Calculated properties

Within GGA-PBEsol, the (110) surface plane of zinc-blende SiGe (F-43m) (H-terminated 7.8 Å slab) is found to have a calculated band gap of 1.14 eV. Experimentally, Si0.5Ge0.5 (alloy, amorphous) has an optical gap of 1.45 eV (film, hydrogenated a-Si,Ge:H, about 50 at.% Ge, glow discharge, Tauc plot).

Within HSE06 hybrid DFT, Al2Ga2PBi2Sb (C2) is found to have a calculated band gap of 0.70 eV.

A freestanding sheet of 1T-hafnium disulphide (P-3m1) (4L) was studied in r2SCAN meta-GGA, where its calculated band gap equals 1.38 eV. Measurements on bulk HfS2 (P-3m1) find a band gap of 2.06 eV (20 K, transmittance and thermoreflectance).

The (10-10) surface plane of Ge3Si (P6_3mc) (H-terminated 13.9 Å slab) was studied in HSE06@PBE, where its calculated band gap equals 1.22 eV.

Within PBE0@PBE, the (010) surface plane of AlGa2NP2 (Cm) (3.7 Å thin film) is found to have a calculated band gap of 3.83 eV.

Within GGA-PBEsol, the (11-20) surface plane of Al2B3As5 (R3m) (7.2 Å thin film) is found to have a calculated band gap of 0.56 eV.

The (100) surface of Pt2GeSi (Pmma) (7.3 Å film) was studied in GGA-PBEsol, where its calculated band gap equals 0.00 eV.

The (001) surface plane of stishovite (silicon dioxide) (P4_2/mnm) (8.1 Å thin film) was studied in r2SCAN meta-GGA, where its calculated band gap equals 3.41 eV. Experimentally, bulk SiO2 (P42/mnm) has an optical gap of 8.75 eV (single crystal, 290 K, optical absorption threshold).

Within DFT-LDA, BaSrIrO4 (I4mm) is found to have a calculated band gap of 0.00 eV.

Within DFT-LDA, MnHf2As2 (Cm) is found to have a calculated band gap of 0.00 eV.

Si2GeO6 (C2) was studied in GGA-PBE, where its calculated band gap equals 4.56 eV.

The (010) surface of GeSi2N4 (P21/m) (7.4 Å film) was studied in HSE06@PBE, where its calculated band gap equals 2.34 eV.